First-principles data

Within PW91, TiN (pressure: 3 GPa) is found to have a N(E) within ~0.2 eV of E_F of 0.425 states/eV per atom, an average v_F of 6.978 10⁵ m/s, an unscreened plasma energy averaged over polarisation directions of 7.690 eV and an orientation-averaged ρλ product of 6.020 10⁻¹⁶ Ω m². Measurements on TiN (Fm-3m) at ambient pressure find a plasma energy of 7 eV.
tetragonal WSi2C3 in I-4m2, No. 119 was studied in DFT (PBEsol), where its lowest optical phonon frequency at Γ (imaginary shown as negative) equals 145.6 cm-1.
Within DFT (r2SCAN), tetragonal TlInSe2 in I4/mcm (remark: without LO-TO splitting) is found to have a highest phonon wavenumber at q = 0 (without LO–TO splitting) of 232 cm-1.
Pd was studied in DFT (r2SCAN) (remark: doubtful: the average over energy may be far from the value at the Fermi level itself, and can even change the other way), where its N(E) within ~0.4 eV of E_F equals 1.587 states/eV per atom.
Within DFT-LDA, hexagonal TaBeSi in P63/mmc, No. 194 is found to have a formation enthalpy of -0.32 eV atom⁻¹.
Within DFT (PBEsol), monoclinic MoTi in P21/m, No. 11 is found to have an electron-phonon mass enhancement parameter λ of 0.675 and an electron mean free path at room temperature of 3.396 nm.
cubic double perovskite InAgCs2Br6 was studied in DFT (PBEsol), where its bulk elastic modulus equals 29 GPa.
cubic PdRu3 in Pm-3m, No. 221 was studied in DFT (PBEsol), where its crystal density equals 12.52 g/cm³, its mean nearest-neighbour distance equals 2.678 Å, its lattice parameter a equals 3.787 Å, its mean interatomic distance between palladium and its 12 nearest neighbouring atoms equals 2.678 Å and its mean interatomic distance between ruthenium and its 12 nearest neighbouring atoms equals 2.678 Å.
Within DFT (PBEsol), β-cristobalite-type GeO2 in I-42d, No. 122 is found to have a theoretical band gap of 3.76 eV. In the lab, GeO2 (rutile, P42/mnm) shows a band gap of 4.68 eV.
MgGeN2 in P3m1 (+1.5% biaxial strain in the (0001) plane) was studied in DFT (PBEsol), where its cell volume per atom equals 12.2 Å3/atom.
Within DFT (PBEsol), CsCl-type AgSc (pressure: 7.5 GPa) is found to have an electron-phonon mass enhancement parameter λ of 0.395 and an electron mean free path at room temperature of 4.872 nm.
Within HSE06@PBE, GaAlN2 in R-3m (-0.8% uniaxial strain along [0001]) is found to have a theoretical band gap of 3.66 eV.
Within revPBE+D3(BJ), AlH3 in R-3c is found to have a CBM effective mass of 0.34 m_0.
cubic diamond (C) (pressure: 6 GPa) was studied in PET-OMAD-S (machine-learned potential), where its polycrystalline longitudinal sound velocity equals 17.39 km/s, its aggregate shear-wave velocity V_S equals 11.56 km/s and its Debye temperature from elastic constants equals 2127 K. Measurements on C (Fd-3m) at ambient pressure find a transverse speed of sound of 12.35 km/s (295 K, Voigt-Reuss-Hill average of measured elastic constants). Measurements on C (diamond, Fd-3m) at ambient pressure find a longitudinal speed of sound of 18.3 km/s (average longitudinal velocity) and a Debye temperature of 1860 K.
Within DFT-LDA, rock salt CaS in Fm-3m, No. 225 (pressure: 1 GPa) is found to have a theoretical E_g^dir of 2.811 eV. Measurements on CaS (Fm-3m) at ambient pressure find a smallest direct gap of 5.3 eV.
Within DFT (PBEsol), rhombohedral ZrSiC2 in R3m, No. 160 (pressure: 10 GPa) is found to have a lowest optical phonon frequency at Γ (imaginary shown as negative) of 114.0 cm-1.
Within DFT (PBEsol), fluorite-type SrCl2 is found to have a bulk elastic modulus of 38 GPa. As measured, it has a bulk modulus of 37.88 GPa (fluorite, single crystal, 300 K, adiabatic, resonance).
Within DFT (PBEsol), tetragonal Al3Os2 in I4/mmm, No. 139 is found to have a cell volume per atom of 13.6 Å3/atom.
half-Heusler NiTiSi was studied in WC, where its CBM effective mass equals 0.88 m_0.
Within hybrid DFT (HSE06), wurtzite BP in P63mc is found to have a theoretical band gap of 1.70 eV. Experiment gives BP (F-43m) a band gap of 2.0 eV (300 K).
Within PET-OMat-S (machine-learned potential), hcp Cd in P63/mmc (at 1 GPa) (remark: without LO-TO splitting) is found to have a highest phonon wavenumber at q = 0 (without LO–TO splitting) of 114 cm-1.
Within DFT (PBEsol), zinc blende BeS in F-43m, No. 216 is found to have a crystal density of 2.405 g/cm³, a mean nearest-neighbour distance of 2.096 Å, a lattice parameter a of 4.841 Å and a ⟨d⟩ from the S site to its 4 NNs of 2.096 Å. Experimentally, it has a density of 2.36 g/cm³ (ZnS type) and a = 4.85 Å (zincblende, 298 K).
Within DFT (PBE), BN in F-43m (-1% biaxial strain in the (111) plane) is found to have a cell volume per atom of 5.9 Å3/atom. In the lab, unstrained BN (F-43m) shows a volume of 5.91 Å³/atom (diffraction).
Nowotny–Juza ZnLiN (under biaxial strain of +3% in the (111) plane) was studied in DFT-LDA, where its cell volume per atom equals 9.6 Å3/atom. In the lab, unstrained ZnLiN (F-43m) shows a volume of 9.67 Å³/atom (diffraction).
Within DFT (PBEsol), BeZnS2 in P3m1 (+3% biaxial strain in the (0001) plane) is found to have a lattice parameter a of 3.702 Å, a c of 5.873 Å, a crystal density of 3.301 g/cm³, a mean nearest-neighbour distance of 2.177 Å, a shortest Zn–neighbor distance in the first coordination shell of 2.300 Å and a longest Zn–X distance (X = first-shell neighbor) of 2.313 Å.
Within DFT (r2SCAN), hexagonal IrMo3 in P-6m2, No. 187 is found to have a N(E) within ~0.2 eV of E_F of 0.931 states/eV per atom, an average v_F of 4.298 10⁵ m/s, an unscreened plasma energy averaged over polarisation directions of 6.351 eV, an ab-plane unscreened plasma frequency of 6.895 eV, an intraband plasma energy for polarisation parallel to the c axis of 5.092 eV and an orientation-averaged ρλ product of 6.663 10⁻¹⁶ Ω m².
Within PET-MAD-S 1.6 (machine-learned potential), zinc blende CdS is found to have a cell volume per atom of 25.4 Å3/atom. Experimentally, it has a volume of 24.81 Å³/atom (diffraction).
BaBr2 in Pnma (on the lattice of BaCl2) was studied in DFT-LDA (remark: doubtful), where its directional harmonic mean hole mass ⟨1/m_h*⟩⁻¹ equals 0.790 m_0.
Within DFT (PBEsol), B2 ScCu in Pm-3m is found to have an electron-phonon mass enhancement parameter λ of 0.417 and an electron mean free path at room temperature of 4.661 nm.
Within DFT (r2SCAN), fluorite-type Ga2Au (-1.2% uniaxial deformation along [001]) (remark: without LO-TO splitting) is found to have a highest phonon wavenumber at q = 0 (without LO–TO splitting) of 150 cm-1.
Within DFT (PBE), ZrTaGe2 in R-3m is found to have an elastic stiffness coefficient c13 of 109.8 GPa, an elastic stiffness coefficient c33 of 168.2 GPa, an elastic stiffness coefficient c44 of 102.9 GPa, a Voigt-Reuss-Hill Poisson ratio ν_VRH of 0.304, a polycrystalline longitudinal sound velocity of 4.812 km/s and an aggregate shear-wave velocity V_S of 2.554 km/s.
tetragonal W2Ge3 in I4/mmm, No. 139 was studied in WC, where its N(E) within ~0.2 eV of E_F equals 0.514 states/eV per atom.